Computed values

Crystal & Space group & System & Functional & Remark & Result & observed \\
\hline
Zn4SSe3 & Pmm2 & at 4 GPa & rev-vdW-DF2 & - & longest Se bond length in the first coordination shell 2.583 Å; volumetric change -8.925 % & - \\
SnPt2S6 & P-3m1, No. 164 & - & GLLB-SC & - & hole effective mass (harmonic mean over directions) 1.068 m_0 & - \\
LiLa4CuO8 & Cmmm, No. 65 & - & vdW-DF-cx & - & heat of formation -3.03 eV per atom & - \\
cubic aluminium nitride & F-43m, No. 216 & - & r²SCAN & - & energy relative to wurtzite 24.08 meV/atom & - \\
ordered Sc0.5Ga0.5N & C2/m, No. 12 & - & PBEsol & - & mean atomic volume 10.4 Å³/atom & - \\
WTe2 & - & sheet & PBE & without LO-TO splitting & maximum zone-center phonon frequency (no LO-TO splitting) 239 cm-1 & - \\
antiperovskite Ti3AlC & - & - & PBE & - & mean atomic volume 14.6 Å³/atom & - \\
iridium(IV) oxide (IrO2) & P42/mnm, No. 136 & - & PBE & - & lattice constant a 4.540 Å; c lattice constant 3.189 Å; calculated density 11.33 g/cc; avg. NN distance rNN 1.981 Å; shortest O–neighbor distance in the first coordination shell 1.981 Å; longest O bond length in the first coordination shell 2.014 Å & a = 4.499, c = 3.146 Å (rutile), density 11.7 g/cm³ (tetragonal, 298 K) \\
Pt4AlTlP3I3 & P3m1, No. 156 & uniaxial [0001] strain of -1.5% & PBE & - & density of states N(E) averaged over approximately EF ± 0.4 eV 0.418 states/eV per atom & - \\
Co2ZnO3 & C2/m, No. 12 & ↑↓↑↓ spin stacking of (010) planes & PBEsol & - & net magnetization 0.00 μ_B/atom & - \\
TaWS2Se2 & P-6m2 & +3% biaxial strain in the (0001) plane, other dimensions held & optB88-vdW & - & calculated band gap Eg 0.00 eV & - \\
PbTaCSn & P3m1 & - & PBEsol & - & mean atomic volume 21.2 Å³/atom & - \\
TaNb5N6 & P-6, No. 174 & - & PBE & - & density of states N(E) averaged over approximately EF ± 0.4 eV 0.142 states/eV per atom & - \\
GaAl3N4 & Pm & +2% biaxial strain in the (010) plane, other dimensions held & PBE+D4 & - & calculated band gap Eg 3.15 eV & GaAl3N4 (alloy, P63mc): band gap 5.2 eV (film, doped, 295 K, photoluminescence) \\
Ga2AlP3 & P3m1, No. 156 & biaxial ε∥ = -0.5%, (11-20) plane & GFN1-xTB (tight binding) & - & mean atomic volume 22.0 Å³/atom & - \\
kutnohorite CaMnC2O6 & - & - & PBEsol & - & heat of formation -1.88 eV per atom & - \\
CdSc2O4 & R3m, No. 160 & - & MACE-MPA-0 (machine-learned potential) & - & heat of formation -2.89 eV per atom & - \\
Co3NiGeSi3 & Pm, No. 6 & - & PW91 & - & mean atomic volume 12.4 Å³/atom & - \\
CuIn & R-3m, No. 166 & - & PBEsol & doubtful: it includes the strain energy of another functional's geometry & heat of formation 0.19 eV per atom & - \\
HfO2 & P42/nmc & -1% biaxial strain in the (001) plane & HSE06@PBE & - & calculated min. direct gap 6.561 eV & unstrained HfO2 (phase not stated): smallest direct gap 5.9 eV \\
IrWS & Pmn21, No. 31 & - & LDA & - & calculated density 13.35 g/cc; avg. NN distance rNN 2.332 Å; lattice constant a 3.675 Å; b 5.583 Å; c lattice constant 4.948 Å; average distance from the W site to its 4 nearest neighbors 2.486 Å & - \\
Re2S2SeTe & P3m1, No. 156 & - & LDA & - & density of states N(E) averaged over approximately EF ± 0.2 eV 0.672 states/eV per atom & - \\
CrCo3Tl2Se4 & P-4m2, No. 115 & shear strain of +1.2% between the [110] and [001] directions & rev-vdW-DF2 & doubtful & net magnetization 0.37 μ_B/atom & - \\
Pb5C4Ge & R3m, No. 160 & - & rev-vdW-DF2 & - & mean atomic volume 21.4 Å³/atom & - \\